formula	symmetry	system	theory	remark	result	measured
tetragonal xenon difluoride	I4/mmm	ε = +1.5% along [001], all other strain components zero	HSE06+BSE	-	binding energy of the lowest Q = 0 exciton 3.550 eV; energy of the first bright exciton 2.705 eV	-
trigonal Hf2ZrSeTe5	P3m1	-	rev-vdW-DF2	-	enthalpy of formation -0.93 eV/atom	-
tetragonal NiHg8	I4/mmm	keeping the NiAu8 lattice	r2SCAN meta-GGA	-	density of states within about 0.2 eV of the Fermi energy 0.382 states/eV per atom	-
orthorhombic Co7Ag	Fmm2	-	mBEEF	-	density of states within about 0.2 eV of the Fermi energy 0.682 states/eV per atom; spin polarization near EF -62.80 %; maximum local spin moment 1.863 Bohr magnetons	-
orthorhombic arsenic monosulfide	Cmc21	-	mBEEF	doubtful: it includes the strain energy of another functional's geometry	energy difference ΔE with respect to the C2/c phase 363.6 meV per atom	-
rhombohedral TiFeO3	R-3c	-	r2SCAN meta-GGA	not the ground state	density of states within about 0.2 eV of the Fermi energy 0.064 states/eV per atom; spin polarization near EF -96.08 %; maximum local spin moment 3.735 Bohr magnetons	TiFeO3 (R-3): ordered moment 4 μB (for Fe, approximate, neutron diffraction)
rhombohedral MnCo3	R-3m	-	DFT (PBEsol)	doubtful	enthalpy of formation 0.02 eV/atom	-
hexagonal RuCo5	P-62m	-	PBEsol+SOC	-	total magnetic moment per atom 1.22 Bohr magnetons per atom	-
monoclinic sodium manganese dioxide	P2/c	-	DFT (PBEsol)	-	atomic volume 10.6 Å3/atom	NaMnO2 (C2/m): volume 10.70 Å³/atom (diffraction)
monoclinic Mn2GeI6	C2/m	-	rVV10	-	bulk elastic modulus 21 GPa	-
hexagonal TaCo5	P-62m	-	DFT (PBEsol)	-	total magnetic moment per atom 0.68 Bohr magnetons per atom	-
trigonal WSSe	P3m1	-	GLLB-SC	-	theoretical minimum direct band gap 1.017 eV	WSSe (alloy, P63/mmc): optical gap 1.77 eV (1 layer, micro-photoluminescence peak)
LaY2Co4Ga2	C2/m	+0.75% uniaxial strain along [001]	DFT (PBEsol)	-	total magnetic moment per atom 0.08 Bohr magnetons per atom	-
trigonal TiPtS2Se2	P-3m1	(11-20) plane strained biaxially by -2.25%, remaining dimensions unchanged	B3LYP	-	theoretical minimum direct band gap 0.591 eV	-
α-quartz silica	-	+4.5% shear deformation between [0001] and [11-20]	MACE-MPA-0 (machine-learned potential)	-	strain-induced change in total energy 4.405 meV per atom; shear stress 2.317 GPa	-
rhombohedral LaAlO3	R-3c	+4.5% shear strain between [0001] and [11-20]	TASK	-	electron effective mass 0.64 m_0	-
rhombohedral Ag7Cu	R-3m	-	r2SCAN meta-GGA	-	atomic volume 16.6 Å3/atom	-
cubic TaCoSi	F-43m	-	WC	doubtful	directionally averaged hole effective mass (harmonic mean) 0.670 m_0	-
trigonal TiPt2Se3Te3	P3m1	-	r2SCAN+rVV10	-	atomic volume 23.8 Å3/atom	-
Ag2BiSbS2Cl4	Amm2	-	DD-r2SCANH	-	strong-absorption onset (α = 10 μm⁻¹) 3.289 eV; optical reflectance for 589 nm light 21.12 %; index of refraction at 589 nm 2.700; k (589 nm) 0.014; index of refraction at 193 nm 1.890; k (193 nm) 1.841	-
monoclinic ZrMoWO8	Cm	under an applied pressure of 6 GPa	revTPSS	doubtful	electron effective mass 1.63 m_0	-
rhombohedral NaRhSe2	R-3m	-	PET-OMat-S (machine-learned potential)	-	softest optical mode frequency at q = 0 (negative if unstable) 106.3 cm-1	-
monoclinic HfNbCoGe2	C2/m	+2% (001) biaxial strain	MACE-MPA-0 (machine-learned potential)	-	atomic volume 16.1 Å3/atom	-
rhombohedral CaY2ZrO6	R3	-	HSE06 hybrid DFT	doubtful	directionally averaged hole effective mass (harmonic mean) 2.610 m_0	-